DFT results

| compound | symmetry | case | theory | remark | volume [Å³/atom] | lab value |
|---|---|---|---|---|---|---|
| ordered Zr0.5Ti0.5Br4 | P2 | - | optB88-vdW | - | 30.9 | - |
| Bi2CuLiSr2 | P-6m2 | - | PET-MAD-S 1.6 (machine-learned potential) | - | 28.7 | - |
| N4TiW3 | Pm | - | r²SCAN+SOC | - | 11.5 | - |
| AlNaO4Si | I-4 | - | SCAN+rVV10 | - | 13.0 | AlNaO4Si (P32): volume = 13.44 Å³/atom (300 K, diffraction) |
| InN2Y | I41/amd | - | PET-OMAD-S+D3(BJ) (machine-learned potential) | - | 13.2 | - |
| ordered In0.5Ga0.5P | Cmmm | at a pressure of 3 GPa | N12 | - | 22.6 | - |
| ordered Ga0.25Al0.75N | R3m | -2% biaxial strain parallel to (0001) | BEEF-vdW | - | 10.6 | - |
| N2O2S2Se | C2/c | at a pressure of 1.5 GPa | r²SCAN+D3(BJ) | - | 16.2 | - |
| Al3BSb4 | Amm2 | - | DFT-r2SCAN | - | 26.6 | - |
| Co2GaGe | Fm-3m | +1.5% biaxial strain parallel to (001) | TM | - | 11.9 | - |
| LuCoZn | Imma | - | DFT-r2SCAN | - | 15.6 | - |
| BrILu2S2 | Pmm2 | - | HSE06+D3 | - | 31.3 | - |
| MoSi8VW2 | P4/mmm | - | BEEF-vdW | - | 13.4 | - |
| Au8CuMn3 | C2/m | - | HISS | - | 17.0 | - |
| ZrNi4Ag | F-43m | -1.2% biaxial strain in the (001) plane | DFT-r2SCAN | - | 12.8 | - |
| S5SeTaV2 | P3m1 | - | DFT (LDA) | doubtful | 16.9 | - |
| BCu2GaSe2Te2 | C2 | - | PBEsol+D3(BJ) | - | 20.8 | - |
| CaMnRhSi2 | I-4m2 | - | DFT-HSE06 | doubtful | 17.1 | - |
| NaZnCl3 | Cmc21 | - | rVV10 | - | 24.5 | - |
| BaHfK2SSe3 | P1 | - | DFT-PBEsol | - | 31.9 | - |
| PbSnTe2 | R3m | -1.2% axial strain in the [1-100] direction | HISS | - | 34.9 | - |
| Al3P2As | P3m1 | at 2 GPa | DFT (LDA) | - | 20.4 | - |
| As2Ga5P2Sb | R3m | +1% biaxial strain parallel to (10-10) | DFT-HSE06 | - | 23.4 | - |
| ordered Mg0.875Zn0.125O | R-3m | - | PET-OMat-S+D3(BJ) (machine-learned potential) | - | 9.4 | - |